Simulation summary

With r²SCAN, we obtain for ThVO4 (I41/amd) a net magnetic moment of 0.00 μB per atom.

With r²SCAN+rVV10, we obtain for Be2CrO4F2 (P31m) a density of 3.24 g/cm³, an energy above competing phases of 210 meV/atom and a cohesive energy of 5.14 eV/atom.

Calculations on AuIn2 (Fm-3m) with r²SCAN yield a bulk modulus of 68 GPa.

Calculations on CsLiMnSe2 (I-4m2) with r²SCAN+rVV10 yield a density of 4.45 g/cm³ and a cohesive energy of 3.59 eV/atom.

With r²SCAN, we obtain for NaCa3TiO5 (C2/m) a density of 3.56 g/cm³ and a cohesive energy of 5.59 eV/atom.

With r²SCAN, we obtain for TiNi2Cd (Fm-3m) a formation energy of -0.19 eV per atom.

Calculations on Ba4CrO5 (Cmcm) with r²SCAN+U+rVV10 yield a density of 5.86 g/cm³ and an energy above competing phases of 33 meV/atom.

Calculations on Sm3CSb (Pm-3m) with PBEsol yield an energy to lift an f electron into the empty bands, in the Hubbard-I limit of 5.3 eV.

With LDA, we obtain for HfNiGe (Pnma) (compare: structure) a volume in LDA of 14.48 Å³ per atom and a formation energy in LDA of -0.822 eV per atom.

With r²SCAN+rVV10, we obtain for B3Se4S (P21/c) a net magnetic moment of 0.00 μB per atom.

With r²SCANh, we obtain for Be4In5Ir3S16 (P21/c) a calculated band gap of 2.24 eV.

With r²SCANh, we obtain for MnO (manganese monoxide) (I-4m2) a calculated band gap of 1.41 eV. When MnO (Fm-3m) is measured, the band gap is 3.6 eV.